Calculated properties

crystal; space group; case; expt.; functional; remark; result
tetragonal BeAg2GeS4; I-4; +3.38% shear strain between [110] and [001]; -; WC; -; calculated bandgap 1.38 eV
trigonal SrTlO6I; P312; -; -; DFT (LDA); doubtful; hole effective mass (harmonic mean over directions) 5.235 m0
orthorhombic dicobalt nitride (Co2N); Pnnm; +0.8% biaxial strain in the (001) plane; -; LDA (VWN); -; density of states N(E) averaged over approximately E_F ± 0.2 eV 0.885 states/eV per atom
triclinic In6N2P2SbAs; P1; -; -; DFT (r2SCAN); -; formation energy per atom -0.13 eV per atom
triclinic AgCuCdSnSeS3; P1; -; -; hybrid DFT (HSE06); -; calculated bandgap 1.12 eV
cubic SiN2; Pa-3; -; -; HSE06+BSE; -; 589 nm refractive index with excitonic contributions included 2.346
hexagonal hafnium(IV) silicate (HfSiO4); P63mc; -; HfSiO4 (I41/amd): volume 10.73 Å³/atom (diffraction); MACE-MPA-0 (machine-learned potential); -; cell volume per atom 23.4 Å3/atom
trigonal TaSn3S4Se4; P3m1; -; -; HSE06+D3(BJ); -; cell volume per atom 23.0 Å3/atom
rhombohedral CIN; R3m; at 2 GPa; -; r2SCAN+D3(BJ); -; cell volume per atom 22.0 Å3/atom
rhombohedral Ta2CoNi3; R-3m; -; -; DFT (PBEsol); -; cell volume per atom 12.4 Å3/atom
tetragonal Hf2MnFeRu4; I4/mmm; on the lattice of Ta2MnFeRu4; -; DFT (r2SCAN); -; magnetization M 0.95 Bohr magnetons per atom
Zn3TeS2; I212121; -; -; DFT (PBEsol); without LO-TO splitting; maximum zone-center phonon frequency (no LO-TO splitting) 324 cm-1
monoclinic Cu2CoCrO4; C2/m; -; -; DFT (PBEsol); -; formation energy per atom -1.18 eV per atom
NbNi3; Pm-3m; -; -; DFT (LDA); -; magnetization M 0.00 Bohr magnetons per atom
trigonal Ta4NbTiC3; P3m1; -; -; hybrid DFT (HSE06); doubtful: the k-mesh, or the interpolation on it, may be too coarse; density of states N(E) averaged over approximately E_F ± 0.2 eV 0.358 states/eV per atom
rhombohedral GaSnSbTe4; R3m; -; -; r2SCAN+rVV10; -; formation energy per atom -0.19 eV per atom
tetragonal RbBe4As3; P4/mmm; -; -; DFT (PBEsol); doubtful; low-frequency dielectric constant 15.5
tetragonal MgAl2Se4; I-42m; -; -; DFT (PBEsol); without LO-TO splitting; maximum zone-center phonon frequency (no LO-TO splitting) 412 cm-1
rhombohedral ScIn3AlN5; R3m; +3% uniaxial strain along [1-100]; -; r2SCAN+D3(BJ); -; "E(ε) − E(0) 6.452 meV/atom; uniaxial normal stress (compression negative) 4.940 GPa"
tetragonal Au2CuAl; P4/mmm; on the lattice of Pt2CuAl; -; LAK; -; "density of states N(E) averaged over approximately E_F ± 0.2 eV 0.261 states/eV per atom; mean Fermi speed 11.78 10⁵ m/s"
D022 tantalum trialuminide; -; +2% biaxial strain in the (001) plane, other dimensions held; -; EAM (force field); -; lowest optical-branch frequency at the BZ center (negative for an imaginary mode) 107.8 cm-1
trigonal ScCuSSe; P3m1; -; -; PET-OMat-S+D3(BJ) (machine-learned potential); without LO-TO splitting; maximum zone-center phonon frequency (no LO-TO splitting) 365 cm-1
tetragonal SrCaO2; I41/amd; -; -; SOGGA11; -; formation energy per atom -2.23 eV per atom
monoclinic BiScS3; P21/m; -; -; r2SCAN-L; -; hole effective mass (harmonic mean over directions) 0.616 m0